rhombohedral Rh$_3$S$_8$ in R$\bar{3}$ | r²SCAN | density of states within about 0.4 eV of the Fermi level: 0.337 states/eV per atom
delta-tungsten carbide, Se$_{\mathrm{C}}$ center, substituted fraction x = 1/18 | HSE06 | density of states within about 0.4 eV of the Fermi level: 0.090 states/eV per atom
Mn$_2$Zn$_5$, slab cut parallel to the (001) plane, ~10 Å slab cut parallel to {11-23} of the hexagonal parent structure, with Ni occupying the outermost Mn sites | LDA | density of states within about 0.2 eV of the Fermi level: 0.559 states/eV per atom | spin polarisation near the Fermi level: -29.87 % | largest spin moment on one atom: 2.896 μB
Mn2CoNi in C2/m | HSE06 | volume: 10.1 Å³ per atom
trigonal manganese(II) fluorosulfate (MnS$_2$O$_6$F$_2$) in P$\bar{3}$ | rVV10 | volume: 14.1 Å³ per atom
monoclinic ZrGe$_2$Si$_3$N$_8$ in Cc, Ge$_{\mathrm{i}}^{×}$ center, supercell size: 28 atoms, reference: pure elements | PBEsol | formation energy: 2.96 eV
monoclinic Hf$_4$Zr$_4$C$_7$N in Cm, V$_{\mathrm{C}}^{×}$ center (site 3 of 7), supercell size: 48 atoms, reference: pure elements | PBEsol | formation energy: 1.61 eV
trigonal Zr$_2$CuZn$_6$ in P$\bar{3}$m1 | PET-OMAD-S (machine-learned potential) | shear modulus (Hill average): 45.59 GPa | Young's modulus (Hill average): 120.5 GPa | elastic constant C11: 186.9 GPa | elastic constant C12: 62.67 GPa | elastic constant C13: 90.84 GPa | elastic constant C33: 148.8 GPa
tetragonal Y$_4$AuAl$_3$ in P4/mmm, (110)-oriented surface, film 5.0 angstroms in thickness | r²SCAN | surface energy: 1.11 J/m²
wolframite-type InVO4 in P2/c | r²SCAN | volume: 11.0 Å³ per atom [experiment: InVO4 (Cmcm): volume 13.53 Å³/atom (diffraction)]
alpha-cristobalite silicon dioxide, Au$_{\mathrm{Si}}$ center, doped with 12.5% gold | PBEsol | net spin moment of the cell: 1 μB | largest spin moment on one atom: 0.237 μB
orthorhombic TaTiRu$_6$ in Pmm2 | PBEsol | volume: 14.1 Å³ per atom
tetragonal Rb$_2$TiCl$_4$Br$_2$ in I4/mmm, (100)-oriented surface, film 7.1 angstroms in thickness | r²SCAN | ionization potential: 7.08 eV
monoclinic BaSiSe$_3$ in C2/m, As$_{\mathrm{Se}}$ center (3-fold site), doped with 8.33% arsenic | r²SCAN | net spin moment of the cell: 1 μB | largest spin moment on one atom: 0.343 μB
rhombohedral Ba$_8$AuAg$_3$ in R$\bar{3}$m, V$_{\mathrm{Ag}}^{×}$ center, 24-atom supercell | PBEsol | density of states within about 0.4 eV of the Fermi level: 1.112 states/eV per atom
tetragonal La$_3$Cu$_2$ in I4/mmm | MACE-MPA-0 (machine-learned potential) | volume: 26.8 Å³ per atom
tetragonal Co$_3$NiAl$_4$ in P4/mmm, Mn$_{\mathrm{Co}}$ center (site 2 of 2), substituted fraction x = 1/12 | PBEsol | substitution energy: 0.84 eV
MoRh8 in I4/mmm | r²SCAN | density of states within about 0.4 eV of the Fermi level: 0.965 states/eV per atom
Pt3Te2Se in R32 | PBEsol | density of states within about 0.4 eV of the Fermi level: 0.549 states/eV per atom
Cu2Al3 in P-3m1 | r²SCAN+SOC | density of states within about 0.4 eV of the Fermi level: 0.229 states/eV per atom
PbSn4STe4 in I4/mmm | PBEsol | bulk modulus: 48 GPa
hexagonal Zr$_3$NiCu$_2$Al$_3$ in P$\bar{6}$2m | r²SCAN | volume: 16.3 Å³ per atom
CoPt3 in Pm-3m | optB88-vdW (remark: doubtful: it includes the strain energy of another functional's geometry) | formation energy: -0.05 eV per atom
cubic MgRuIrSn in F$\bar{4}$3m, (110)-oriented surface, film 8.9 angstroms in thickness | PBEsol | density of states within about 0.2 eV of the Fermi level: 0.797 states/eV per atom